formula  space group  system  method  remark  result  measured
trigonal Hg2ZnS2Se  P3m1, trigonal  -  r²SCANh+D4  -  calculated direct gap Eg,dir 0.428 eV  -
wurtzite gallium(III) nitride  P63mc, hexagonal  -  DFT (r2SCAN)  -  calculated direct gap Eg,dir 2.514 eV  band gap 3.4 eV (2H)
SrCaRu2O6  I-42m  -2.4% biaxial strain in the (001) plane, other dimensions held  DFT (r2SCAN)  -  mean nearest-neighbour (NN) spacing 2.051 Å; shortest center-to-vertex distance in the O coordination polyhedron 1.944 Å; longest O–X distance (X = first-shell neighbor) 1.990 Å  -
rhombohedral Ag4AsCl  R-3m, rhombohedral  -  DFT (PBEsol)  -  mean atomic volume 19.1 Å³/atom  -
orthorhombic Pb2ZrSnO6  Pmm2, orthorhombic  -  DFT (PBE)  -  mean atomic volume 14.6 Å³/atom  -
tetragonal ZrMoN2  P4/mmm, tetragonal  -  PET-OMat-S (machine-learned potential)  -  formation energy -0.96 eV atom⁻¹  -
trigonal ordered In0.5Sc0.5N  P3m1, trigonal  -  DFT (PBE)  -  calculated direct gap Eg,dir 1.387 eV  -
rhombohedral ScInAl2O6  R3, rhombohedral  under biaxial strain of -3% in the (0001) plane, other dimensions fixed  DFT (PBEsol)  -  electron effective mass 0.45 m₀  -
CsRbF2  P4/mmm  -  r²SCAN+D3(BJ)  doubtful  directionally averaged hole effective mass (harmonic mean) 1.712 m₀  -
orthorhombic Zr3VN  Cmcm, orthorhombic  -  DFT (PBEsol)  -  mean density of states in a window of roughly ±0.2 eV centred on EF 0.893 states/eV per atom; spin polarization near the Fermi level 6.03 %; largest single-site spin moment (m_max) 1.657 Bohr magnetons  -
trigonal RhNiCu  P3m1, trigonal  -  LAK  -  magnetic moment 0.45 Bohr magnetons per atom  -
rhombohedral ordered GaSe0.5S0.5  R3m, rhombohedral  -  PBE+D3(BJ)  doubtful  crystallographic density Dx 4.501 g/cc; cell length c 23.44 Å  -
ScGe2SbS5  -  sheet, +1.5% biaxial strain in its plane  DFT (PBEsol)  doubtful  E_vac − E_VBM 6.53 eV  -
tetragonal ZrMoC2  P4/mmm, tetragonal  ε_[001] = +2.25%, uniaxial  DFT (PBEsol)  -  mean density of states in a window of roughly ±0.2 eV centred on EF 0.430 states/eV per atom; mean Fermi speed 6.177 10⁵ m/s; strain-induced change in total energy 9.789 meV atom⁻¹; uniaxial stress (tension positive) 11.81 GPa  -
trigonal ordered Ga0.5Al0.5N  P3m1, trigonal  biaxially strained by +1% in the (0001) plane  DFT (PBEsol)  -  directionally averaged hole effective mass (harmonic mean) 0.726 m₀; strain-induced change in total energy 2.870 meV atom⁻¹; average in-plane normal stress (+ tensile, − compressive) 4.277 GPa  -
rutile stannic oxide  P42/mnm, tetragonal  biaxially strained by -1.6% in the (001) plane  HSE06@PBE  -  calculated direct gap Eg,dir 2.894 eV  unstrained SnO2 (P42/mnm): band gap 3.6 eV (bulk)
monoclinic Ca2Mg4SbBi3  Cm, monoclinic  -  DFT (PBE)  -  mean atomic volume 30.2 Å³/atom  -
L12 yttrium trialuminide  -  -  DFT (LDA)  -  lowest zone-centre optic mode frequency (negative when imaginary) 184.2 cm⁻¹  -
Zn2VAsO7  Cm  -  DFT (PBEsol)  -  mean atomic volume 12.0 Å³/atom  -
diamond-cubic germanium  Fd-3m, cubic  -  optB88-vdW  without LO-TO splitting  highest optical phonon frequency at Γ 273 cm⁻¹  highest zone-centre phonon 300.5 cm⁻¹ (diamond cubic, 300 K, micro-Raman spectroscopy)
galena (lead sulphide)  -  ε_[110] = +1.5%, uniaxial  DFT (PBE)  -  mean atomic volume 27.3 Å³/atom  unstrained PbS (Fm-3m): volume 26.06 Å³/atom (250 K, diffraction)
tetragonal LaFeZn2  P4/mmm, tetragonal  -  DFT (PBE)  not the ground state  mean Fermi speed 2.519 10⁵ m/s; spin polarization near the Fermi level -49.56 %; largest single-site spin moment (m_max) 2.384 Bohr magnetons  -
ThPd2H2  P6/mmm  -  MS2  -  mean density of states in a window of roughly ±0.2 eV centred on EF 0.429 states/eV per atom  -
orthorhombic Lu2RhCoC2  Pmmm, orthorhombic  -  MACE-MPA-0 (machine-learned potential)  -  formation energy -0.44 eV atom⁻¹  -
TiZrC2  P63mc  -  PET-MAD-S 1.6 (machine-learned potential)  -  mean atomic volume 13.3 Å³/atom  -
monoclinic ordered Ga1.5Al0.5O3  Cm, monoclinic  ε_[010] = -1%, uniaxial  HSE06@PBE  -  calculated Eg 4.57 eV  Ga1.5Al0.5O3 (alloy, monoclinic beta, C2/m): band gap 5.15 eV (film, XPS energy loss onset)
monoclinic ordered MgSn0.5Ge0.5N2  Pc, monoclinic  -  DFT (PBEsol)  -  electron effective mass 0.20 m₀  -
cubic CsHgBr3  Pm-3m, cubic  -  DFT (PBE)  -  calculated Eg 0.00 eV  CsHgBr3 (trigonal noncentrosymmetric, P32): band gap 3.0 eV (powder, UV-vis diffuse reflectance)
HfZrN2  Cm  -  WC  doubtful: it includes the strain energy of another functional's geometry  energy measured from that of the C2/m ordering with an unlike-pair fraction of 50% -0.152 meV atom⁻¹  -
NdCo3Sn6  Pmmn  -  DFT (PBE)  -  formation energy -0.23 eV atom⁻¹  -
monoclinic Ga2Al2SnO8  C2/m, monoclinic  -  DFT (PBEsol)  -  mean atomic volume 11.0 Å³/atom  -
TiZrS4  P-3m1  -  DFT (LDA)  -  calculated Eg 0.15 eV  -